Computed values

Calculations on scandium aluminate (#155) ((10-10) plane strained biaxially by +1.5%) with PET-OMAD-S (machine-learned potential) yield a strain energy of 4.968 meV/atom and an average of the two in-plane principal stresses (tension taken as positive) of 5.190 GPa.
With hybrid DFT (HSE06), we obtain for SbVS₄ (#187) a computed E_gap of 0.00 eV.
Calculations on MgNiO2 (P-3m1) with revPBE (remark: doubtful: it includes the strain energy of another functional's geometry) yield a ΔHf of -1.46 eV per atom.
Calculations on indium(I) iodide (#221) with DFT (PBE) yield a cell volume per atom of 37.9 Å^3/atom. In experiments on InI (Cmcm), the volume is 37.20 Å³/atom (diffraction).
With MACE-MPA-0 (machine-learned potential), we obtain for beta-copper(I) chloride a cell volume per atom of 20.1 Å^3/atom. As measured, CuCl (P63mc) has a volume of 21.25 Å³/atom (diffraction).
With PBE+D3(BJ), we obtain for Ti₂SiO₂ (#119) a ΔHf of -1.55 eV per atom.
Calculations on LiMgAs (Pnma) with DFT (PBEsol) yield a ΔHf of -0.73 eV per atom.
With HSE06@PBE, we obtain for W₂S₃Te (#26) (-1.2% uniaxial deformation along [100]) a computed direct gap Eg,dir of 1.696 eV.
Calculations on the zirconium nickel arsenide ZrNi₄As₂ (#136) (+2% equibiaxial strain in (001), other strain components zero) with DFT (r2SCAN) yield a D(E) averaged from about 0.4 eV below to about 0.4 eV above EF of 0.731 states/eV per atom.
Calculations on LuAuSn (F-43m) with DFT (r2SCAN) yield a cell volume per atom of 24.1 Å^3/atom. Experiment gives it a volume of 23.58 Å³/atom (diffraction).
With hybrid DFT (HSE06), we obtain for the scandium gallium nitride ScGaN₂ (#156) (lattice fixed to that of InGaN₂) a computed direct gap Eg,dir of 3.015 eV.
Calculations on YPbPS (P4/mmm) (-3% biaxial strain in the (001) plane) with DFT (PBE) yield an εzz (z normal to the (001) plane) of 0.803 %.
With DFT (PBE), we obtain for Nb₂Mo₂Ge₃Si₅ (#38) a D(E) averaged from about 0.4 eV below to about 0.4 eV above EF of 0.306 states/eV per atom.
Calculations on the sodium magnesium vanadium oxide NaMgVO₄ (#63) (+2% uniaxial deformation along [001]) with PET-OMAD-S (machine-learned potential) yield a strain energy of 2.035 meV/atom and an axial stress under uniaxial loading (tensile positive) of 2.671 GPa.
Calculations on AgCuIn (P3m1) with MACE-MPA-0 (machine-learned potential) yield a cell volume per atom of 18.4 Å^3/atom.
With DFT (PBE), we obtain for Co3PtNi4Si4 (Pm) (+2.4% shear strain between [010] and [100]) a computed E_gap of 0.00 eV.
Calculations on SnSi₅C₆ (#8) ((001) plane strained biaxially by -1.2%) with DFT (PBEsol) yield a cell volume per atom of 11.0 Å^3/atom.
With DFT (PBEsol), we obtain for In₄HfGeSi₂O₁₄ (#8) a ΔHf of -2.24 eV per atom.
Calculations on a 2D form of tin disulfide with DFT (PBE) (remark: without LO-TO splitting) yield a highest phonon wavenumber at q = 0 (without LO–TO splitting) of 344 cm^-1.
Calculations on the indium gold antimonide InAuSb₂ (#156) with DFT (PBE) yield a D(E) averaged from about 0.2 eV below to about 0.2 eV above EF of 0.537 states/eV per atom, a mean carrier speed at the Fermi energy of 6.418 10⁵ m/s, a GH of 4.52 GPa, a VRH-averaged elastic modulus E of 13.09 GPa, a stiffness matrix element C11 of 41.90 GPa and a stiffness matrix element C12 of 38.37 GPa.
With PET-OMAD-S+D3(BJ) (machine-learned potential), we obtain for Cd2Mg6S5Se3 (P3m1) (+1.5% biaxial strain in the (0001) plane) a strain energy of 2.908 meV/atom and an average of the two in-plane principal stresses (tension taken as positive) of 1.309 GPa.
With DFT-LDA, we obtain for intermetallic FeCoNi (#156) ((0001) plane strained biaxially by +1.5%) a magnetic moment of 1.58 μ_B/atom. When unstrained Fe0.3333Co0.3333Ni0.3333 (alloy, Fm-3m) is measured, the saturation moment per atom is 1.7 μB (5 K, SQUID magnetometry).
Calculations on the indium silver oxide InAgO (#28) (-1.6% uniaxial deformation along [010]) with rev-vdW-DF2 yield a unit-cell parameter a of 6.935 Å, a lattice constant b of 3.954 Å, a c lattice constant of 8.356 Å, a ρ of 6.919 g/cm^3, an average nearest-neighbour interatomic distance of 2.149 Å and a min. In–1NN distance of 2.165 Å.
Calculations on the indium gallium phosphide InGa₃P₄ (#160) (+2.4% uniaxial deformation along [1-100]) with DFT-LDA yield a mh* (harmonic average over directions) of 0.195 m_0, a strain energy of 4.715 meV/atom and an axial stress under uniaxial loading (tensile positive) of 2.992 GPa.
Calculations on magnesium metasilicate (#12) (ε = +2.25% along [010], all other strain components zero) with rigid-ion Morse (force field) yield a strain energy of 5.367 meV/atom and an axial stress under uniaxial loading (tensile positive) of 7.353 GPa.
With DFT (PBEsol), we obtain for Li₃VTe₃S (#160) a ρ of 3.309 g/cm^3, an average nearest-neighbour interatomic distance of 2.368 Å, a unit-cell parameter a of 8.334 Å, a c lattice constant of 12.18 Å and an average V-site bond length (first coordination sphere) of 2.137 Å.
Calculations on MoSSe (#187) with PBE+D3(BJ) yield a unit-cell parameter a of 3.210 Å, a c lattice constant of 12.40 Å, a ρ of 6.211 g/cm^3 and an average nearest-neighbour interatomic distance of 2.464 Å.
With DFT (r2SCAN), we obtain for Sn₄S₅Se₂Te (#8) ((001) plane strained biaxially by +2.25%) a strain energy of 7.350 meV/atom and an average of the two in-plane principal stresses (tension taken as positive) of 1.985 GPa.
Calculations on hexagonal LiO (P63/mmc) (-0.5% uniaxial strain along [11-20]) with GW (G₀W₀@PBE) yield a computed direct gap Eg,dir of 5.321 eV. Measurements on unstrained LiO (P63/mmc) find an optical gap of 3.0 eV (powder, 295 K, UV/Vis diffuse reflectance).
Calculations on the lead titanium tin oxide Pb₂TiSnO₆ (#107) with mBJ yield a computed direct gap Eg,dir of 3.011 eV.
With DFT (PBEsol), we obtain for hcp magnesium a ρ of 1.800 g/cm^3, an average nearest-neighbour interatomic distance of 3.154 Å, a unit-cell parameter a of 3.176 Å, a c lattice constant of 5.131 Å and an average Mg-site bond length (12 nearest neighbors) of 3.165 Å. When Mg (P63/mmc) is measured, the density is 1.738 g/cm³ (near STP) and a = 3.21 Å (hex).
With PBE0@PBE, we obtain for Ga₄TeSe₃ (#10) ((001) plane strained biaxially by +1.5%) a computed direct gap Eg,dir of 1.780 eV.